DFT-PBE predicts that tetragonal SrHfO3 in I4/mcm (remark: doubtful: it includes the strain energy of another functional's geometry) has a formation enthalpy of -3.4 eV/atom. Measurements on SrHfO3 (monoclinic) find a formation enthalpy of -1783.6 kJ/mol (298 K).
PBE+D3(BJ) predicts that NO7Si4 in No. 1 (intermediate pair) has a net spin magnetic moment per cell of 2 μ_B and a max. atomic spin moment ms of 0.914 μ_B.
r2SCAN+rVV10 gives the (10-10) surface of wurtzite CdTe (8.1 Å thin film) an E_vac − E_CBM of 3.9 eV. Experimentally, CdTe (F-43m) has an electron affinity of 4.28 eV.
DFT (LDA) gives a Fe substitutional on Mo (next to 3 S and 3 Te) in Mo2STe3 in No. 156 (Fe doping level: 12.5%) (remark: doubtful: the moment doesn't fit the electron count, so bands are partly filled on this k-mesh) a net spin magnetic moment per cell of 2.125 μ_B and a max. atomic spin moment ms of 1.898 μ_B.
r2SCAN+rVV10 predicts that a Ta substitutional on W in NbS4W in No. 187 (1 in every 4 substituted) (remark: doubtful) has a mean density of states in a window of roughly ±0.4 eV centred on EF of 0.449 states/eV per atom.
DFT (LDA) predicts that the (110) surface of rock-salt ILi (8.4 Å thin film) has a theoretical bandgap of 3.6 eV. Experimentally, bulk ILi (Fm-3m) has a band gap of 5.9 eV.
DFT (LDA) gives N7Ti4Zr3 in No. 71 a mean density of states in a window of roughly ±0.4 eV centred on EF of 0.362 states/eV per atom.
DFT-PBEsol predicts that Ca4SeTe3 in No. 221 has a theoretical widest band gap in the vicinity of the Fermi level of 1.476 eV and a theoretical energy separation between the highest filled and lowest empty states of 1.476 eV.